Calculated properties

Task: estimate the r²SCAN+rVV10 result for Bi4Se3S3 [Pmc21].
Answer: formation energy -0.4 eV/atom

Task: estimate the r²SCAN result for the (111) zinc-blende SnGe surface.
Answer: surface energy 1.0 J/m2

Task: estimate the r²SCAN result for Pt2TiO6 [P42/mnm].
Answer: mean linear thermal expansion at 300 K in the full quasi-harmonic approximation by r2SCAN 3.4 10⁻⁶/K, share of the positive part of the expansion at 300 K that modes with a negative Grüneisen parameter cancel, by r2SCAN 9 % and ratio of the lattice thermal conductivity to the linear expansion at 300 K in r2SCAN 8.32 MW/m

Task: estimate the r²SCAN result for SrBiCoTiO6 [P4mm].
Answer: magnetic moment 0.0 μB/atom

Task: estimate the r²SCAN result for Cs2BaGeCl6 [Cm].
Answer: magnetic moment 0.0 μB/atom

Task: estimate the vdW-DF3-opt2 result for Ga4Si2As2TeSe3 [P3m1].
Answer: volume 25 Å³/atom

Task: estimate the HSE06, of the electrons alone, at long wavelengths result for witherite (barium carbonate) [Pnma].
Answer: birefringence 0.140 and refractive index 1.610
When it is measured, the size of the birefringence is 0.148 (witherite, single crystal, at 589 nm) and the refractive index is 1.6 (pigment).

Q: What does r²SCAN, with independent particles give for SrRu2As2 [I4/mmm]?
A: The film's extinction coefficient k at 365 nm is 1.61 and the film's refractive index n at 365 nm is 1.98.

Q: What does r²SCAN give for Ta2NiBe3 [R-3m]?
A: The density is 10.58 g/cm³, the energy above competing phases is 79 meV/atom, the cohesive energy is 5.59 eV/atom and the states at Fermi level is 0.53 per eV per atom.

Task: estimate the r²SCAN result for BaSr2(AsO4)2 [R-3m].
Answer: density 5.23 g/cm³, energy above competing phases 10 meV/atom and cohesive energy 5.13 eV/atom

Task: estimate the Boltzmann equation in PET-MAD, on a structure that the potential relaxed and DFT didn't result for TiNiSn [F-43m] (temperature: 300).
Answer: share of the lattice thermal conductivity that is tunnelling between modes at 300 K by the Boltzmann equation in a learned potential 0.50 %, share of the heat-carrying phonons' scattering that is by four-phonon collisions at 300 K by the Boltzmann equation in a learned potential 6.1 %, free path beyond which half of the heat is carried at 300 K by the Boltzmann equation in a learned potential 83.4 nm, lattice thermal conductivity along a at 300 K by the Boltzmann equation in a learned potential 16.91 W/(m K), lattice thermal conductivity along b at 300 K by the Boltzmann equation in a learned potential 16.91 W/(m K) and lattice thermal conductivity along c at 300 K by the Boltzmann equation in a learned potential 16.91 W/(m K)
When it is measured, the thermal conductivity is 9 W/(m K) (half-Heusler, 298 K, approximate value, without excess Ni) and the thermal conductivity is 9 W/(m K) (half-Heusler, polycrystal, 298 K, approximate, total).

Task: estimate the r²SCAN+U result for Li3CrF6 [P21/c].
Answer: volume 10 Å³/atom

Q: What does r²SCAN give for Sr3SnS4 [R-3m]?
A: The volume is 27 Å³/atom.

Q: What does HSE06 give for Ga2Nb4O13 [C2/m]?
A: The theoretical band gap is 4.2 eV.

Q: What does r²SCAN give for KNaNbOF5 [Pna21]?
A: The static dielectric constant is 6.

Task: estimate the r²SCAN's bands fitted to HSE06's (with spin-orbit coupling) result for AgZnAuSiTe4 [I-4] (temperature: 300, bands: hse06, carriers: electrons, doping: 19).
Answer: band gap of the bands used, in HSE06 with spin-orbit coupling 1.03 eV

Task: estimate the r²SCAN result for ScW2C3 [P63/mmc].
Answer: logarithmic mean energy of the phonons that couple in r2SCAN 25.6 meV, London penetration depth without defects in r2SCAN 76 nm, coherence length without defects in r2SCAN 25 nm, spread of the superconducting gap over the Fermi surface in r2SCAN 20 % and product of λ and the phonons' mean square energy in r2SCAN 1245 meV²

Task: estimate the r²SCAN result for HfIr3H [R3m].
Answer: shear modulus 148 GPa and Young's modulus 379 GPa

Q: What does r²SCAN give for lithiowodginite (LiTa3O8)?
A: The theoretical band gap is 3.9 eV.

Q: What does r²SCAN+rVV10 give for PbPtS3 [Pnma]?
A: The bulk modulus is 50 GPa.

Task: estimate the Boltzmann equation in r²SCAN+U result for NiMnCr2O6 [R3] (temperature: 300) (remark: without scattering by spins).
Answer: mean lattice thermal conductivity in r2SCAN+U at 300 K 26.6 W/(m K), lattice thermal conductivity in its worst direction at 300 K by the Boltzmann equation in r2SCAN+U 25.94 W/(m K) and ratio of the best direction's lattice thermal conductivity to the worst's at 300 K by the Boltzmann equation in r2SCAN+U 1.07

Q: What does PBEsol give for the (321) Rh4Zn3Al surface [Im-3m]?
A: The surface energy is 2.3 J/m2.

Task: estimate the r²SCAN result for Ca4ZrN3 [P21/m] (wavelength: 633, thickness: 10).
Answer: yellowness b* -11, chroma C* 11, share of sunlight that a flat surface absorbs 68 %, transmittance of daylight through a film 10 nm thick 64 %, width of the hyperbolic range of photon energy 1.03 eV and contrast of the reflectance between polarisations at 633 nm 18 points

Q: What does r²SCAN give for KMgPO4·H2O [Pc]?
A: The volume is 11 Å³/atom.
In the lab, KMgPH2O5 (Pmn21) shows a volume of 10.95 Å³/atom (224 K, diffraction).